Simulation summary

formula, space group, system, method, remark, result, expt.
monoclinic NaOH, P21/m, -, PBEsol, -, calculated band gap 2.99 eV, -
Fe2Pt3Ni3, Cmmm, at 5 GPa, PBE, -, longest distance from Ni to its first shell of neighbours 2.777 Å; change in volume -2.268 %, -
Al2 N1 P1, No. 115, -, LDA, without LO-TO splitting, top optical phonon 546 cm-1, -
Ag2 Se1, No. 63, "input structure: Cmcm, No. 63", LDA, -, volume 20.8 Å³/atom, Ag2 Se1 (P212121): volume = 19.80 Å³/atom (diffraction)
Cl6 Cu2 Re1, No. 148, -, rVV10, not the ground state, net moment 0.33 μB/atom, -
Li1 Se6 V3, No. 164, -, PBE+D3(BJ), -, volume 17.7 Å³/atom, -
orthorhombic SnSe, No. 62, -, rev-vdW-DF2, -, bulk modulus 30 GPa, "bulk modulus = 31.1 GPa (alpha-SnSe, GeS type, orthorhombic Pnma, synchrotron powder XRD in DAC)"
O2 Ti1, No. 180, -, r2SCAN, doubtful: it includes the strain energy of another functional's geometry, energy relative to the P3121 structure 0.14 meV/atom, -
B4 MgO, -, -, SCAN, without LO-TO splitting, top optical phonon 547 cm-1, "MgO (rocksalt, Fm-3m): highest zone-centre phonon = 401 cm⁻¹ (powder, IR absorption)"
hexagonal Na3P, P63/mmc, -, PBEsol, without LO-TO splitting, top optical phonon 237 cm-1, -
Cd3Se2Te, P3m1, "+3% biaxial strain in the (0001) plane, other dimensions held", MACE-MPA-0+D3(BJ) (machine-learned potential), -, "energy relative to the unstrained cell 15.90 meV/atom; mean in-plane stress, positive in tension 2.573 GPa", -
Al1 H6 Li3, No. 148, +3% uniaxial deformation along [0001], PBE, -, mean electron mass 0.63 m_e, -